Simulation summary

Crystal; Symmetry; System; measured; Method; Remark; Result
orthorhombic gadolinium scandate; -; biaxially strained by -0.5% in the (001) plane; "GdScO3 (orthorhombic perovskite, Pnma): a = 5.745, b = 7.931, c = 5.481 Å (Pnma setting, powder X-ray diffraction, on the paper's own axes); unstrained GdScO3 (perovskite, Pnma): density 6.638 g/cm³ (from unit-cell volume)"; PBE; -; "cell length a 5.755 Å; b-axis length 7.985 Å; cell parameter along the c axis 5.538 Å; crystallographic density Dx 6.531 g/cm³; nearest-neighbor distance averaged over all atoms 2.140 Å; minimum first-shell coordination distance d_min of Sc 2.099 Å"
Co2TaTi; Pmm2, No. 25; -; -; PBE; -; heat of formation -0.26 eV/atom
Si3C2Ge; Cm; -; -; PBEsol; -; "cell length a 14.54 Å; b-axis length 3.133 Å; cell parameter along the c axis 7.005 Å; crystallographic density Dx 3.860 g/cm³; nearest-neighbor distance averaged over all atoms 1.976 Å; conventional unit-cell parameter β 102.8 °"
Sn2GeSiO8; P2/m, No. 10; -; -; PBE+D3(BJ); -; calculated band gap 1.46 eV
Hf2MgO5; Cmcm, No. 63; -; -; PBEsol; doubtful; harmonic mean of the directional hole effective masses 1.006 m_e
β-lithium aluminide; -; -; -; r2SCAN; without LO-TO splitting; highest optical phonon frequency at Γ 364 cm^-1
MnHfP; P4/nmm, No. 129; -; -; PBE; -; mean atomic volume 14.5 Å^3/atom
Al4In2PAs5; Cm, No. 8; fixed Ga2Al4PAs5 cell; -; HSE06@PBE; -; calculated Eg (direct) 2.216 eV
Si2GeO6; C2, No. 5; biaxially strained by +1.6% in the (001) plane; -; r2SCAN; -; "strain-induced change in total energy 1.146 meV per atom; average in-plane stress (σxx + σyy)/2 (tensile > 0) 1.294 GPa"
GeSi3O8; P321, No. 150; P321-ordered, unlike-pair fraction 12%; -; PBEsol; -; mean atomic volume 16.4 Å^3/atom
Pd5PbSi; R3m; -; -; SevenNet-l3i5 (machine-learned potential); -; mean atomic volume 17.0 Å^3/atom
nickel; -; relaxed from fcc; longitudinal speed of sound 6030 m/s, transverse speed of sound 3 km/s (isotropic), Debye temperature 375 K (coarse-grained); MACE-MPA-0 (machine-learned potential); -; "speed of sound (longitudinal, polycrystalline) 6.195 km/s; transverse sound velocity vt of the polycrystalline aggregate 3.261 km/s; Debye temperature from elastic constants 489.3 K"